DyVO4 (I41/amd): calculated and measured properties

Bulk modulus
- calculated, rev-vdW-DF2: 138 GPa
- calculated, B3LYP: 134 GPa
- calculated, RPA, on the r²SCAN structure: 144 GPa
- calculated, PBE+U: 129 GPa
- calculated, HSEsol: 152 GPa
- calculated, GGA-PBEsol: 143 GPa
- calculated, r²SCAN+rVV10: 151 GPa
- calculated, revPBE: 119 GPa
- calculated, GGA-PBE: 129 GPa
- calculated, HSE06 hybrid DFT: 140 GPa
- calculated, PBE+D3: 138 GPa
- calculated, DFT-LDA: 157 GPa
- calculated, PBE0: 141 GPa
- calculated, vdW-DF3-opt2: 141 GPa
- experiment: 118 GPa (powder, high-pressure X-ray diffraction in boron nitride)

Highest zone-center phonon (calculated without LO-TO splitting)
- calculated, MACE-MPA-0 (machine-learned potential): 869.8 cm⁻¹
- calculated, r2SCAN meta-GGA: 918 cm⁻¹
- experiment: 889 cm⁻¹ (Raman)

C12
- calculated, r²SCAN+D3: 52.7 GPa
- calculated, PBE0: 47.5 GPa
- calculated, B3LYP: 43.9 GPa
- calculated, optB86b-vdW: 50.4 GPa
- calculated, r2SCAN meta-GGA: 50.9 GPa
- calculated, DFT-LDA: 59.1 GPa
- calculated, GGA-PBEsol: 51.4 GPa
- calculated, HSE06+D3: 52.7 GPa
- calculated, HSE06 hybrid DFT: 47.3 GPa
- calculated, rev-vdW-DF2: 49.3 GPa
- calculated, SCAN: 55.8 GPa
- calculated, MS2: 54.9 GPa
- calculated, GGA-PBE: 44.6 GPa
- calculated, revPBE+D3: 47.4 GPa
- experiment: 50 GPa (tetragonal I4_1/amd, 298 K, Brillouin scattering)